In the lab, bulk ScN (rock-salt, Fm-3m) shows a smallest direct gap of 2.1 eV. HSE06+D3(BJ) gives a (001) slab of rock salt scandium(III) nitride in #225 (4.5 Å film) a calculated smallest direct gap of 1.543 eV.

PET-OMAD-S (machine-learned potential) predicts that a (010) slab of SnSi3CGe3 in #8 (7.6 Å film) has a surface energy of 1.07 J/m2.

MACE-MPA-0 (machine-learned potential) predicts that In3Ga2As4Sb in #44 (remark: without LO-TO splitting) has a highest zone-center phonon of 223 cm-1.

DFT-PBEsol gives a neutral K vacancy (site 1 of 2) in K3TaNb2O9 in Amm2 (30-atom cell) (remark: doubtful) a net spin moment of the cell of 0.199 μB and a largest spin moment on one atom of 0.019 μB.

PET-OMAD-S+D3(BJ) (machine-learned potential) predicts that a sheet of GaSe in P-6m2 (3 layers) has a cleavage energy of 0.51 J/m2.

DFT-PBE gives a neutral La vacancy (site 2 of 2) in La2TiBiO6 in #146 (30-atom cell, from the pure elements) a formation energy of 3.99 eV.

DFT (LDA) gives a (10-10) slab of Co2AlPb2 in #164 (3.5 Å film) a density of states within about 0.2 eV of the Fermi level of 1.361 states/eV per atom.

r²SCAN+D3(BJ) gives Ga3AlN4 in #6 a volume of 11.1 Å³/atom.

HSE06@PBE predicts that the (001) surface of SiGe in C2/c (11.1 Å film, hydrogen-capped) has a calculated smallest direct gap of 1.743 eV.

DFT-PBE gives a neutral Al vacancy (4-fold site) in BaAl4 in #139 (25-atom cell, Ba-rich) (remark: doubtful: it includes the strain energy of another functional's geometry) a formation energy of 0.82 eV.

HSE06@PBE gives a (110) slab of RbNaClI in #99 (12.9 Å film) an ionization potential of 6.41 eV.

DFT (r2SCAN) gives neutral H at an interstitial site in Pd (palladium) in #225 (27-atom cell) (remark: doubtful: the average over energy may be far from the value at the Fermi level itself, and can even change the other way) a density of states within about 0.4 eV of the Fermi level of 1.412 states/eV per atom.

hybrid DFT (HSE06) gives SnBiSbTe4 in #160 a calculated band gap of 0.48 eV.

In the lab, ZrN (Fm-3m) shows a volume of 11.99 Å³/atom (diffraction). DFT-PBE predicts that rock salt zirconium(III) nitride has a volume of 12.1 Å³/atom.

DFT-PBE predicts that SiGe3 in P-4m2 has a bulk modulus of 67 GPa.

DFT (r2SCAN) gives a substitutional Nb impurity at the W site in WO3 (tungstia) in #59 (under -1% of biaxial strain in the (100) plane, 1 in 8) (remark: doubtful: the moment doesn't fit the electron count, so bands are partly filled on this k-mesh) a net spin moment of the cell of 0.807 μB and a largest spin moment on one atom of 0.058 μB.

DFT-PBE predicts that NbMoN2 in #187 has a density of states within about 0.4 eV of the Fermi level of 0.453 states/eV per atom.

DFT (LDA) gives a substitutional N impurity at the O site (next to 2 Ta) in TaNbO5 in #31 (10% N) a net spin moment of the cell of 1 μB and a largest spin moment on one atom of 0.587 μB.

DFT-PBEsol predicts that TaSTe in #119 has a density of states within about 0.4 eV of the Fermi level of 0.583 states/eV per atom.

SevenNet-l3i5 (machine-learned potential) predicts that the (11-20) surface of MgCdS2 in P3m1 (12.2 Å film) has a surface energy of 0.42 J/m2.

DFT-PBEsol gives a neutral Cl vacancy in Cs2ClBr in P4/mmm (under +1.2% of biaxial strain in the (001) plane, 32-atom cell) a mean outward shift of the defect site's first shell of neighbours of 0.042 Å and a largest shift of a host atom of 0.043 Å.

EAM (force field) gives Ta2MoCo in #225 (remark: without LO-TO splitting) a highest zone-center phonon of 197 cm-1.

rVV10 gives LaNi2Si in R-3m (remark: doubtful: it includes the strain energy of another functional's geometry) a formation energy of -0.60 eV/atom.

DFT (LDA) gives La3Y3Nb2O14 in #5 (remark: doubtful: the cell and its end members may not have kept one structure) an energy of mixing from La3NbO7 and Y3NbO7 in the Cmcm structure of 4.463 meV/atom.

CHGNet 0.3.0 (machine-learned potential) predicts that the (10-10) surface of hcp Y in P63/mmc (6.2 Å film) (remark: doubtful) has a surface energy of 0.60 J/m2.

DFT (LDA) gives a substitutional Ga impurity at the Hg site in HgZn4Te5 in #82 (1 in 4) (remark: doubtful: it includes the strain energy of another functional's geometry) a substitution energy of 0.31 eV.

PET-MAD-S 1.6 (machine-learned potential) gives Pb2SnSSe2 in #156 (remark: doubtful: the cell is unstable against strain in DFT) a bulk modulus of 50 GPa.

hybrid DFT (HSE06) predicts that the (11-20) surface of Hg2Zn3S4Se in R3m (7.9 Å film) has an ionization potential of 6.42 eV.

HSE06@PBE predicts that a 2D form of As2Se3 (diarsenic triselenide) has a calculated band gap of 2.11 eV.

DFT-PBE predicts that Co5Ni3Ge5Si3 in #6 has a density of 7.412 g/cm³, a mean distance to the nearest neighbour of 2.317 Å, a lattice constant a of 5.301 Å, a lattice constant b of 3.261 Å, a lattice constant c of 11.90 Å and a β of the conventional cell of 90.02 °.

DFT-PBEsol predicts that Ga substituting for Cd in wurtzite CdS in P63mc (1 in 18) has a substitution energy of 0.74 eV.

DFT-PBEsol gives InWO3 in #221 a calculated band gap of 0.00 eV.